formula, space group, case, functional, result, observed
α-GeSe, Pnma, "Si substituting for Ge, 1 in 16", r²SCAN, theoretical widest gap near the Fermi level 0.985 eV; theoretical gap between filled and empty levels 0.985 eV, "undoped GeSe (Pnma): band gap = 1.08 eV (powder, optical reflectance)"
RbCuC₂, "P4₂/mmc, tetragonal", "substitutional strontium impurity at the rubidium site (Sr_Rb), on 1 of 8 sublattice sites", GGA-PBEsol, theoretical widest gap near the Fermi level 1.610 eV; theoretical gap between filled and empty levels 0.000 eV, -
SnGe6Si, I-4, -, GW (G0W0 from r²SCAN), theoretical widest gap near the Fermi level 0.802 eV; theoretical gap between filled and empty levels 0.802 eV, -
SrSnF₆, "R3̄, rhombohedral", "substitutional gallium impurity at the tin site (Ga_Sn), on 1 of 4 sublattice sites", HSE, theoretical widest gap near the Fermi level 6.738 eV; theoretical gap between filled and empty levels 0.966 eV; net spin moment of the cell 1 μB; largest spin moment on one atom 0.159 μB, -
Rb2PdH6, Fm-3m, -, HSE, theoretical widest gap near the Fermi level 4.500 eV; theoretical gap between filled and empty levels 4.500 eV, -
BeCdSe₂, "P4̄m2, tetragonal", "neutral fluorine in an interstitial position (Fᵢ), 32-atom supercell", PBEsol+D3(BJ), theoretical widest gap near the Fermi level 1.448 eV; theoretical gap between filled and empty levels 0.000 eV, -
SbSeI, "Pnma, orthorhombic", "substitutional tellurium impurity at the iodine site (Te_I), x_Te = 25%", r²SCAN+rVV10, theoretical widest gap near the Fermi level 1.209 eV; theoretical gap between filled and empty levels 0.000 eV, undoped SbSeI (Pnma): band gap = 1.71 eV
Y2CI2, R-3m, "Si substituting for C, 1 in 7", r²SCAN+D3(BJ), theoretical widest gap near the Fermi level 0.716 eV; theoretical gap between filled and empty levels 0.716 eV, -